Computed values

Compound & Space group & Case & lab value & Method & Remark & Result \\
\hline
tetragonal LiVPd$_{2}$ & P4/mmm, tetragonal & - & - & PBEsol & - & heat of formation -0.3 eV per atom \\
monoclinic Nb$_{3}$W$_{2}$Mo & P2/m, monoclinic & - & - & r2SCAN & - & cell volume per atom 17 Å³/atom \\
Hf3Se2Te4 & P-3m1 & - & - & r2SCAN+D3(BJ) & - & B$_{0}$ 28 GPa \\
orthorhombic PbO & Imm2, orthorhombic & +1.6% biaxial strain in the (001) plane & unstrained PbO (P4/nmm): volume = 19.65 Å³/atom (30 K, diffraction) & PBEsol & - & cell volume per atom 19 Å³/atom \\
tetragonal Rh$_{2}$PtAl$_{3}$ & P4/mmm, tetragonal & on the lattice of Rh2CuAl3 & - & r2SCAN & - & density of electronic states g(E) within roughly 0.2 eV on either side of the Fermi level 0.425 states/eV per atom; isotropically averaged Drude plasma energy 5.564 eV; intraband plasma energy for polarisation parallel to the basal plane 5.377 eV; unscreened plasma frequency along c 5.920 eV; direction-averaged ρλ 10.47 10⁻¹⁶ Ω m²; ρ$_{0λ}$ within the basal plane 11.76 10⁻¹⁶ Ω m² \\
tetragonal Cs$_{2}$TaOCl$_{5}$ & I4mm, tetragonal & - & - & MACE-MPA-0 (machine-learned potential) & - & cell volume per atom 33 Å³/atom \\
rhombohedral ordered In$_{0.6}$Ga$_{0.4}$As & R3m, rhombohedral & - & - & PET-OMat-S (machine-learned potential) & - & average lattice thermal conductivity at 300 K 12.24 W/m-K; 300 K lattice thermal conductivity (LTC) transverse to the c axis 13.10 W/m-K; isotropic average of the lattice thermal conductivity tensor at 300 K in the absence of isotopic disorder 12.30 W/m-K \\
orthorhombic ordered Mg$_{0.4}$Zn$_{0.6}$S & Imm2, orthorhombic & - & - & r2SCAN & - & wavenumber of the lowest-lying optical phonon at the Brillouin zone centre (negative if imaginary) 67.51 1/cm; average lattice thermal conductivity at 300 K 14.01 W/m-K; isotropic average of the lattice thermal conductivity tensor at 300 K in the absence of isotopic disorder 14.53 W/m-K \\
tetragonal SrIr$_{2}$As$_{2}$ & I4/mmm, tetragonal & - & - & AM05 & - & wavenumber of the lowest-lying optical phonon at the Brillouin zone centre (negative if imaginary) 90.40 1/cm \\
hexagonal NbCuB & P-62m, hexagonal & - & - & PBEsol & - & cell volume per atom 11 Å³/atom \\
tetragonal Mg$_{2}$AgGaSe$_{4}$ & I-42m, tetragonal & +1.12% shear strain between [100] and [001] & - & PBEsol & without LO-TO splitting & highest-frequency Γ mode without LO–TO splitting 281 1/cm \\
rhombohedral Hf$_{2}$CGe & R3m, rhombohedral & - & - & MACE-MPA-0 (machine-learned potential) & - & B$_{0}$ 158 GPa \\